Computed values

| Crystal | Symmetry | System | Method | Atomic volume [Å³ per atom] | measured |
|---|---|---|---|---|---|
| LaPtP | P-6m2 | - | r2SCAN+SOC | 21.2 | - |
| Mn$_3$FeNi$_2$Al$_6$ | Cmmm | - | DFT-PBEsol | 12.1 | - |
| MgAu2Zn | P4/mmm | - | DFT-PBEsol | 16.2 | - |
| B2 ScRu | Pm$\bar{3}$m | - | DFT-PBEsol | 15.9 | volume 16.43 Å³/atom (diffraction) |
| Nb3Mo3RuIr | Pmm2 | - | DFT-r2SCAN | 16.1 | - |
| Li2AgAl | F-43m | - | rev-vdW-DF2 | 15.6 | volume 16.00 Å³/atom (diffraction) |
| indium monoxide (InO) | I4/mmm | - | DFT-r2SCAN | 18.3 | - |
| Ge$_2$Si | Imm2 | - | DFT-PBEsol | 21.7 | - |
| La$_4$Ga$_2$Pb$_3$Ge$_3$ | C2 | - | HISS | 27.2 | - |
| CsSrH2F | P4/mmm | +3% biaxial strain in the (001) plane | CHGNet 0.3.0 (machine-learned potential) | 24.5 | - |
| In3GaN4 | P-4m2 | - | PET-OMat-S (machine-learned potential) | 14.9 | - |
| ordered Cd$_{0.5}$Hg$_{0.5}$Te | P$\bar{4}$m2 | 3 + 3 superlattice | DFT-r2SCAN | 35.4 | - |